{"formula": "ordered Ag2Te0.5Se2.5", "sg": "I4/m, #87", "xc": "r2SCAN meta-GGA", "K_0 [GPa]": 68}
{"formula": "La3Ga5O12", "sg": "Ia-3d", "xc": "r2SCANh", "calculated band gap [eV]": 4.6}
{"formula": "SrZnSi", "sg": "P6_3/mmc, #194", "xc": "r2SCAN, with independent particles", "thin-film extinction coefficient (k) at λ = 365 nm": 2.10, "optical constant n of the film at a wavelength of 365 nm": 2.92}
{"formula": "SrPo (strontium polonide)", "sg": "Fm-3m, #225", "xc": "Boltzmann equation in the hybrid HSE06", "κ_C/(κ_P + κ_C) at 300 K (phonon BTE, HSE06) [%]": 0.67, "max-to-min anisotropy ratio of the phonon thermal conductivity at 300 K from HSE06 BTE calculations": 1.00, "HSE06-BTE phonon thermal conductivity at 300 K, minimised over all directions [W/mK]": 5.59, "avg. phonon linewidth/frequency (300 K, BTE, HSE06) [%]": 1.40, "Tr(κ_ph)/3 at 300 K at the HSE06 level [W/mK]": 5.6}
{"formula": "Ti(CO3)2 (titanium(IV) carbonate)", "sg": "Pa-3, #205", "case": "temperature: 300", "xc": "Boltzmann equation in the hybrid HSE06", "average lattice thermal conductivity at 300 K from the Boltzmann transport equation (HSE06) [W/mK]": 1.40, "HSE06-BTE phonon thermal conductivity at 300 K, minimised over all directions [W/mK]": 1.40, "max-to-min anisotropy ratio of the phonon thermal conductivity at 300 K from HSE06 BTE calculations": 1.00, "avg. phonon linewidth/frequency (300 K, BTE, HSE06) [%]": 6.39, "κ_C/(κ_P + κ_C) at 300 K (phonon BTE, HSE06) [%]": 47.22}
{"formula": "fingerite (Cu11V6O26)", "case": "(100)-oriented surface", "xc": "r2SCAN+U", "surface energy σ [J/m2]": 0.7}
{"formula": "ZnBe3Te4", "sg": "I-42m, #121", "case": "temperature: 300", "xc": "r2SCAN+rVV10", "c-axis lattice thermal conductivity at 300 K from the Boltzmann transport equation with r2SCAN [W/mK]": 21.24}
{"formula": "Cd2Sn2Sb3P", "sg": "C2", "xc": "HSEsol", "net magnetization [μ_B/atom]": 0.0}
{"formula": "cubic cadmium(II) fluoride", "lab value": "band gap = 8.0 eV (cubic fluorite)", "xc": "G0W0 with the Bethe-Salpeter equation (from r2SCAN)", "remark": "estimated for the indirect exciton, with the direct one at 6.45 eV", "calculated optical energy gap from BSE on top of G0W0 [eV]": 5.75}
{"formula": "CdGaO(BO3)", "sg": "Ccc2, #37", "xc": "HSE06 hybrid DFT", "calculated E_g (direct) [eV]": 4.28}
{"formula": "beta′-molybdic oxide", "sg": "P2_1/c, #14", "lab value": "volume = 13.34 Å³/atom (diffraction)", "xc": "r2SCAN meta-GGA", "volume [Å^3/atom]": 13}
{"formula": "tetragonal Ruddlesden–Popper La-4310", "xc": "r2SCAN meta-GGA", "⟨ε_2^inter⟩ (λ = 800–2500 nm)": 4.4, "mean absorption cross section per unit volume of a small sphere in water at wavelengths from 700 to 1350 nm [μm² per μm³]": 12.8, "mean absorption cross section per unit volume of a small sphere in water at wavelengths from 400 to 700 nm [μm² per μm³]": 11.1}
{"formula": "NaPt5Be4", "sg": "Pmmm, #47", "xc": "r2SCAN meta-GGA", "volume [Å^3/atom]": 15}
{"formula": "VIrBe4", "sg": "P6_3mc, #186", "xc": "r2SCAN meta-GGA", "max. atomic moment [μB]": 1.41, "magnetization [T]": 0.36, "modulus of the electron spin polarization P(E_F) [%]": 46, "ferromagnetic stabilization energy relative to the lowest competing magnetic order [meV per magnetic atom]": 33}
{"formula": "Sr2MgUO6", "sg": "P21/c", "xc": "HSE06 hybrid DFT", "calculated band gap [eV]": 4.0}
{"formula": "B1 barium sulphide", "lab value": "smallest direct gap = 3.94 eV (NaCl type, single crystal, 2 K, direct gap at X point), band gap = 4.0 eV, density = 4.25 g/cm³ (cubic, 298 K)", "xc": "HSE06 hybrid DFT", "calculated E_g (direct) [eV]": 3.27, "calculated E_g (with SOC) [eV]": 3.08, "D_calc [g/cm^3]": 4.27, "energy relative to the most stable decomposition products [meV per atom]": -324}
{"formula": "Sr2Rh2Al", "sg": "C2/c, #15", "xc": "r2SCAN meta-GGA", "volume [Å^3/atom]": 23}
{"formula": "Ho4As3S", "sg": "I4/mmm, #139", "xc": "r2SCAN meta-GGA", "remark": "4f moments left out", "net magnetization [μ_B/atom]": 0.0}
{"formula": "Ga3O3N", "sg": "R-3m, #166", "xc": "r2SCAN meta-GGA", "D_calc [g/cm^3]": 6.25, "energy relative to the most stable decomposition products [meV per atom]": 46, "energy of cohesion [eV per atom]": 4.71}
{"formula": "YFe5B2", "sg": "Immm, #71", "xc": "r2SCAN+DMFT at 600 K with a fixed double counting, paramagnetic, with an assumed rate for phonons", "electrical resistivity at 600 K from dynamical mean-field theory [μΩ·cm]": 89, "paramagnetic-state thermoelectric power at 600 K from dynamical mean-field theory [μV/K]": 0.0}
{"formula": "Bi2Te2Se", "sg": "R-3m", "xc": "r2SCAN+rVV10", "largest principal value of the r2SCAN BTE lattice thermal conductivity tensor at 300 K [W/mK]": 2.45}
{"formula": "Nd2Fe15Co2", "sg": "R-3m, #166", "xc": "r2SCAN meta-GGA", "remark": "4f moments left out", "max. atomic moment [μB]": 2.86, "magnetization [T]": 1.84, "modulus of the electron spin polarization P(E_F) [%]": 53, "ferromagnetic stabilization energy relative to the lowest competing magnetic order [meV per magnetic atom]": 171}
{"formula": "MgNi4O8", "sg": "R-3m, #166", "xc": "r2SCAN+U", "average linear thermal expansion coefficient at 300 K from r2SCAN+U in the full quasi-harmonic approximation [ppm/°C]": 6.9, "fraction of the positive contribution to thermal expansion canceled by modes with negative Grüneisen parameters at 300 K (r2SCAN+U) [%]": 0.00}
{"formula": "Zr3AsTe3", "sg": "R3m", "xc": "Meep, on r2SCAN+rVV10", "dense L/S contrast of the mask [%]": 96.3, "mask ΔBF between two pitches [nm]": 6.5}